Crystal & Space group & Case & Functional & Remark & Valence band maximum below the vacuum level [eV] & measured \\
\hline
PbSiCS & R3m & sheet, 2 layers & HSEsol & doubtful & 4.50 & - \\
Ag2TaNbO6 & R-3 & (11-20) surface, 8.2 Å film & DFT (PBEsol) & - & 6.02 & - \\
Hf3TiS8 & P-3m1 & sheet, 2 layers & PBE+D3(BJ) & - & 6.18 & - \\
GaBP2 & P3m1 & (11-20) surface, 5.2 Å film & DFT (PBEsol) & - & 5.33 & - \\
CdI2-type platinum diselenide & - & two-dimensional (2D) nanosheet, 2 ML & DFT-LDA & - & 5.05 & - \\
trigonal In₃AlN₄ (11-20) & P3m1, trigonal & 5.1 Å thick film & HSE06@PBE & - & 5.94 & - \\
GeSb₂STe₃ & - & two-dimensional (2D) nanosheet & DFT-LDA & doubtful & 4.60 & - \\
cubic LiAlH₄ (lithium aluminium hydride) & P-43m, cubic & (110) face, 14.2 Å thick film & AM05 & - & 6.58 & - \\
orthorhombic SrMgF₄ (strontium magnesium fluoride) & Cmc2₁, orthorhombic & (010) face, 22.1 Å thick film & DFT-LDA & - & 7.97 & - \\
periclase (magnesium oxide) & - & (110) face, 6.0 Å thick film & PBE+D3(BJ) & - & 4.75 & MgO (Fm-3m): ionisation energy 6.7 eV (MIES) \\
α-tin monoselenide & Pnma, orthorhombic & two-dimensional (2D) nanosheet, 3 ML & HSE06@PBE & - & 4.64 & SnSe (orthorhombic (GeS-type, Pnma)): ionisation energy 4.92 eV ((100) face, XPS secondary cut-off) \\
trigonal InBNSb (11-20) & P3m1, trigonal & 7.2 Å thick film & r2SCAN meta-GGA & - & 4.43 & - \\